Calculations on NaLiTa2O6 [R3] with PBEsol yield a lattice constant a of 5.345 Å, a lattice constant c of 13.74 Å, a density of 7.150 g/cm³ and a mean distance to the nearest neighbour of 1.992 Å.
Calculations on Hf2ZrNbO8 [Pmm2] with PBE yield a lattice constant a of 3.591 Å, a lattice constant b of 3.592 Å, a lattice constant c of 10.40 Å, a density of 8.281 g/cm³ and a mean distance to the nearest neighbour of 2.061 Å.
Calculations on Ti5C3Si2 [C2/m] (at 3 GPa) with LDA yield a lattice constant a of 5.190 Å, a lattice constant b of 2.997 Å, a lattice constant c of 15.07 Å, a density of 4.727 g/cm³, a mean distance to the nearest neighbour of 2.183 Å and a mean distance from the Ti site to its first shell of neighbours of 2.088 Å.
Calculations on HfMoN2O2 [C2/m] with r2SCAN yield a lattice constant a of 12.95 Å, a lattice constant b of 3.915 Å, a lattice constant c of 6.835 Å, a density of 6.703 g/cm³, a mean distance to the nearest neighbour of 1.910 Å and a β of the conventional cell of 107.0 °.
With r2SCAN, we obtain for Hf3Si3N8 [Imm2] a lattice constant a of 5.706 Å, a lattice constant b of 6.168 Å, a lattice constant c of 8.841 Å, a density of 7.811 g/cm³, a mean distance to the nearest neighbour of 1.866 Å and a shortest distance from Hf to its first shell of neighbours of 2.031 Å.
With LDA, we obtain for BaO6PbZr2 [Pmm2] (+3% isotropic strain within the (001) plane) a lattice constant a of 4.253 Å, a lattice constant b of 8.498 Å, a lattice constant c of 4.088 Å, a density of 7.000 g/cm³, a mean distance to the nearest neighbour of 2.194 Å and a shortest distance from O to its first shell of neighbours of 2.004 Å.
Calculations on O2PbSn [P4mm] (uniaxially strained by -2% along [001]) with PBE+D3(BJ) yield a lattice constant a of 3.929 Å, a lattice constant c of 4.761 Å, a density of 8.088 g/cm³, a mean distance to the nearest neighbour of 2.256 Å, a shortest distance from Sn to its first shell of neighbours of 2.220 Å and a longest distance from Sn to its first shell of neighbours of 2.220 Å.
With LDA, we obtain for Hf2Ti7 [Amm2] (uniaxially strained by +2% along [100]) a lattice constant a of 2.906 Å, a lattice constant b of 13.54 Å, a lattice constant c of 7.861 Å, a density of 7.433 g/cm³, a mean distance to the nearest neighbour of 2.656 Å and a shortest distance from Hf to its first shell of neighbours of 2.590 Å.
With PBEsol, we obtain for Co2Si2Zr [I4/mmm] (-3% isotropic strain within the (001) plane) a lattice constant a of 3.592 Å, a lattice constant c of 9.803 Å, a density of 6.965 g/cm³, a mean distance to the nearest neighbour of 2.320 Å, a shortest distance from Co to its first shell of neighbours of 2.200 Å and a longest distance from Co to its first shell of neighbours of 2.200 Å.
Calculations on Bi2GeI2 [R-3m] (+1.2% isotropic strain within the (0001) plane) with PBE+D3(BJ) yield a lattice constant a of 4.354 Å, a lattice constant c of 31.07 Å, a density of 7.271 g/cm³, a mean distance to the nearest neighbour of 3.070 Å, a shortest distance from I to its first shell of neighbours of 3.267 Å and a longest distance from I to its first shell of neighbours of 3.267 Å.
Calculations on AgBaNaSe4Sn [C2] (under 1 GPa) with PBE yield a lattice constant a of 10.55 Å, a lattice constant b of 8.302 Å, a lattice constant c of 7.468 Å, a density of 5.035 g/cm³, a mean distance to the nearest neighbour of 2.720 Å and a shortest distance from Ba to its first shell of neighbours of 3.437 Å.
Calculations on Mg2GeSiN4 [Pc] with LDA yield a lattice constant a of 5.049 Å, a lattice constant b of 5.352 Å, a lattice constant c of 8.212 Å, a density of 3.889 g/cm³, a mean distance to the nearest neighbour of 1.832 Å and a β of the conventional cell of 127.8 °.
Calculations on GeHf2 [I4/mcm] with r2SCAN yield a lattice constant a of 6.595 Å, a lattice constant c of 5.268 Å, a density of 12.46 g/cm³, a mean distance to the nearest neighbour of 2.758 Å, a shortest distance from Ge to its first shell of neighbours of 2.634 Å and a longest distance from Ge to its first shell of neighbours of 2.820 Å. Experiment gives it a = 6.596, c = 5.291 Å (polycrystal, X-ray powder diffraction).
With rev-vdW-DF2, we obtain for ordered GeS0.5Se0.5 [P2_1/m] (uniaxially strained by -2.4% along [100]) a lattice constant a of 4.251 Å, a lattice constant b of 3.827 Å, a lattice constant c of 10.79 Å, a density of 4.847 g/cm³, a mean distance to the nearest neighbour of 2.496 Å and a shortest distance from S to its first shell of neighbours of 2.445 Å.
With PBEsol, we obtain for ordered Zr0.5Ti0.5N [P2/m] (uniaxially strained by +1.2% along [001]) a lattice constant a of 5.360 Å, a lattice constant b of 3.093 Å, a lattice constant c of 10.43 Å, a density of 6.520 g/cm³, a mean distance to the nearest neighbour of 2.170 Å and a shortest distance from Ti to its first shell of neighbours of 2.117 Å.
With PBE, we obtain for 2H-AlP a lattice constant a of 3.890 Å, a lattice constant c of 6.386 Å, a density of 2.299 g/cm³, a mean distance to the nearest neighbour of 2.384 Å and a shortest distance from Al to another atom of 2.384 Å. In the lab, AlP (zincblende, F-43m) shows a density of 2.42 g/cm³ (298 K).